PBE+U gives NaNiHf$_2$F$_{11}$ (C2/m, monoclinic) a formation energy of -3.70 eV/atom. PET-OMat-S (machine-learned potential) predicts that MnCrC$_2$ (Amm2, orthorhombic) has a formation energy of 0.36 eV/atom. r2SCAN predicts that BaAl$_2$TiO$_6$ (R32, rhombohedral) (remark: doubtful: it includes the strain energy of another functional's geometry) has a formation energy of -2.96 eV/atom. SevenNet-l3i5+D3(BJ) (machine-learned potential) predicts that LiScSe$_2$ (Imma, orthorhombic) has a formation energy of -1.64 eV/atom. SevenNet-0 (machine-learned potential) predicts that Fe$_5$Pt$_3$Ni$_2$ (P4/mmm, tetragonal) has a formation energy of -0.13 eV/atom. PBEsol predicts that Hf$_3$TiNb$_2$N$_6$ (P$\bar{3}$m1, trigonal) has a formation energy of -1.73 eV/atom. SCAN predicts that CdNiTe$_2$ (Cm, monoclinic) (remark: doubtful: it includes the strain energy of another functional's geometry) has a formation energy of -0.13 eV/atom. LDA predicts that Sc$_3$Ga$_2$Al$_3$N$_8$ (Pm, monoclinic) (remark: doubtful: it includes the strain energy of another functional's geometry) has a formation energy of -1.57 eV/atom. WC gives Ga$_6$AsSb$_5$ (Cm, monoclinic) a formation energy of -0.14 eV/atom. PBE+D3 gives Ca2In2O5 (Ima2) (remark: doubtful: it includes the strain energy of another functional's geometry) a formation energy of -2.22 eV/atom. PBE gives ordered Cd$_{0.25}$Zn$_{0.75}$O (Cm, monoclinic) a formation energy of -1.31 eV/atom. revPBE gives V$_3$Ga$_2$N (P4$_1$32, cubic) (remark: doubtful: it includes the strain energy of another functional's geometry) a formation energy of -0.48 eV/atom. PBEsol predicts that Hg2SSe (Cm) has a formation energy of -0.18 eV/atom. PBE+D3(BJ) gives PtAs$_2$ (P$\bar{3}$m1, trigonal) (started as C2/m) a formation energy of -0.20 eV/atom. Experiment gives PtAs2 (Pa-3) a formation enthalpy of -175.7 kJ/mol (powder, 298 K, torsion effusion decomposition pressures). rev-vdW-DF2 gives SnZn$_2$Sb$_2$Te$_6$ (R3m, rhombohedral) a formation energy of -0.17 eV/atom. SevenNet-l3i5 (machine-learned potential) predicts that LiSi (Fd$\bar{3}$m, cubic) has a formation energy of 0.09 eV/atom. As measured, LiSi (I41/a) has a formation enthalpy of -36.61 kJ/mol, or -0.1897 eV/atom (powder, 298 K). PBEsol gives MgCd$_2$CuO$_4$ (R3m, rhombohedral) a formation energy of -1.22 eV/atom. PBEsol predicts that RuCoPtSi$_6$ (Imm2, orthorhombic) has a formation energy of -0.46 eV/atom. PBEsol predicts that PbSrTi$_2$O$_6$ (P4mm, tetragonal) has a formation energy of -2.84 eV/atom. PET-OMAD-S (machine-learned potential) predicts that BiSe (F$\bar{4}$3m, cubic) (remark: doubtful: it includes the strain energy of another functional's geometry) has a formation energy of 0.16 eV/atom. As measured, BiSe (P-3m1) has a formation enthalpy of -46.1 kJ/mol, or -0.2389 eV/atom (298.15 K). r2SCAN gives rock-salt HfC (Fm-3m) a formation energy of -1.14 eV/atom. Experiment gives it a formation enthalpy of -54.2 kcal/mol (298 K). WC gives HfZrSi$_2$O$_8$ (I$\bar{4}$m2, tetragonal) a formation energy of -3.33 eV/atom. PBEsol predicts that Au$_2$In (P6$_3$/mmc, hexagonal) has a formation energy of -0.13 eV/atom. MACE-MPA-0 (machine-learned potential) predicts that Fe$_2$PtNi$_5$ (Cmmm, orthorhombic) has a formation energy of -0.12 eV/atom. rev-vdW-DF2 gives PbCdS$_2$ (P3m1, trigonal) a formation energy of -0.57 eV/atom. PBE gives CeOTe (F-43m) a formation energy of -1.21 eV/atom. PBE predicts that MoCo$_3$Si$_8$ (Cmmm, orthorhombic) (remark: doubtful: it includes the strain energy of another functional's geometry) has a formation energy of -0.24 eV/atom. r2SCAN predicts that Ru$_2$CoCu (Pmm2, orthorhombic) (remark: doubtful: it includes the strain energy of another functional's geometry) has a formation energy of 0.24 eV/atom. PBE gives Ti$_4$NbN$_5$ (R$\bar{3}$m, rhombohedral) a formation energy of -1.57 eV/atom. SevenNet-l3i5 (machine-learned potential) predicts that CoNi$_2$AgAl$_4$ (Pmmm, orthorhombic) (remark: doubtful: it relaxed to a cell whose proportions differ from the given one's by over 8%) has a formation energy of -0.51 eV/atom. LDA predicts that ordered ZrS$_{1.5}$Se$_{0.5}$ (P3m1, trigonal) (remark: doubtful: it includes the strain energy of another functional's geometry) has a formation energy of -1.61 eV/atom. PBE+D3 gives In$_3$GaSe$_3$S (P3m1, trigonal) (remark: doubtful: it includes the strain energy of another functional's geometry) a formation energy of -0.57 eV/atom.